Computed values

Formula, Space group, System, Theory, Remark, Atomic volume [Å³ per atom], experimental value
Ca2 F2 Na2 Se1 Te1, P4mm, -, DFT (PBEsol), -, 21, -
Heusler TiCo2Al, -, +3.6% (001) biaxial strain, SevenNet-0 (machine-learned potential), -, 13, -
Sn2Bi2TeS4, Cm, -, SevenNet-l3i5 (machine-learned potential), -, 30, -
TiMo7, Cmmm, -, HSE06 hybrid DFT, -, 15, -
AlB3N4, Pm, -, GFN1-xTB (tight binding), -, 8, -
Hf2CoSn3, Cmmm, -, HSE06 hybrid DFT, -, 23, -
Ca1 Ge3 Ir1, I4mm, -, SG4, -, 19, -
As1 Cs8 I2 P1, C2/m, -, PET-OMat-S (machine-learned potential), -, 60, -
B4 N1 P3, Imm2, -, GFN1-xTB (tight binding), -, 14, -
Mo1 Nb2 O8, P1, -, SevenNet-l3i5 (machine-learned potential), -, 15, -
ordered MgTe0.25S0.75, P-43m, -, vdW-DF3-opt2, -, 25, -
ordered Sc0.25Al0.75N, Amm2, -1% (010) biaxial strain, DFT (PBEsol), -, 11, -
Hf1 Na2 Rb2 S4, C222, -, PET-OMat-S (machine-learned potential), -, 34, -
TiPdGe, P-62m, +1.2% biaxial strain in the (0001) plane, DFT-LDA, -, 15, "unstrained TiPdGe (P-62m): volume 15.52 Å³/atom (293 K, diffraction)"
PtS, P42/mmc, -0.5% uniaxial strain along [100], HSE06 hybrid DFT, -, 19, unstrained PtS (P42/mmc): volume 18.36 Å³/atom (diffraction)
Mo2 V1 W3, P4/mmm, -, vdW-DF3-opt2, -, 15, -
Hf1 Mg2 N4 Ti1, P2/m, -, r2SCAN meta-GGA, -, 11, -
CsSn2F5, I4/mmm, -, WC, -, 18, -
Co1 Pt8, I4/mmm, -, r2SCAN meta-GGA, -, 15, -
scheelite-type CaWO4, -, -0.75% (001) biaxial strain, DFT (PBEsol), -, 13, "unstrained CaWO4 (I41/a): volume 13.04 Å³/atom (298 K, diffraction)"
Ga1 Ta1 V2, P4/mmm, -, HSE06 hybrid DFT, -, 15, -
CdZnSe2, P-4m2, +2% biaxial strain in the (001) plane, DFT-LDA, -, 24, -
Ru1 Ti2, P-3m1, -, DFT (PBEsol), -, 15, -
2H-ScCuO2, P63/mmc, at a pressure of 7.5 GPa, mBEEF, -, 12, "ScCuO2 (P63/mmc) at ambient pressure: volume 12.77 Å³/atom (100 K, diffraction)"
SrLaNO, R3m, -, DFT (PBEsol), doubtful: it relaxed to a cell whose proportions differ from the given one's by over 8%, 18, -
B1 S3 Sc1, C2/m, -, optB88-vdW, -, 17, -
Cu2 Hg1 S1 Sn1 Te3, Cm, at a pressure of 4.5 GPa, HSE06 hybrid DFT, -, 26, -
theta-TaN, P-6m2, +0.75% biaxial strain in the (10-10) plane, PET-MAD-S 1.6 (machine-learned potential), -, 11, unstrained TaN (P-6m2): volume 10.78 Å³/atom (diffraction)
Pt2 Si1 Ti3, P4/mmm, -, r²SCAN+SOC, -, 15, -
O6 Sc2 Sr3, I4/mmm, -1.2% (001) biaxial strain, vdW-DF3-opt1, -, 15, -
Al2 Rh1 Ru2 Ta1, P4mm, -, r2SCAN meta-GGA, -, 14, -
Ca3 Nb2 O8, R-3m, -, vdW-DF2, -, 15, -